Computed values

Sr2Cu2SiGe in Pmm2 (biaxial ε∥ = +2%, (001) plane) was studied in DFT (r2SCAN), where its computed band gap equals 0.00 eV.
Within DFT (PBEsol), InSn in Cmme (-4.5% biaxial strain in (100), no Poisson relaxation) is found to have a computed band gap of 0.00 eV. When unstrained InSn (phase not stated) is measured, the band gap is 0 eV (a metal, no gap).
YSbO4 in Cmmm (7.5 GPa) was studied in DFT (r2SCAN), where its computed band gap equals 2.06 eV.
Within r2SCAN+rVV10, VReS4 in P-6m2 (2 GPa) is found to have a computed band gap of 0.00 eV.
Within PBE0@PBE, MgZn3O4 in Cm is found to have a computed band gap of 3.76 eV. In experiments on Mg0.25Zn0.75O (alloy, wurtzite, P63mc), the band gap is 3.8 eV (film, 300 K, optical absorption).
Within GW (G0W0 from PBE), GeSiO4 in P-421m (uniaxial strain ε = +1.5% along [001]) is found to have a computed band gap of 5.28 eV.
Within HSE06@PBE, a two-dimensional crystal of germanium monosulfide (GeS) (both in-plane lattice constants changed by -1.2%) is found to have a computed band gap of 1.66 eV.
LaNiO3 in R-3c was studied in HSEsol, where its computed band gap equals 0.00 eV. As measured, it has a band gap of 0 eV (a metal, no gap).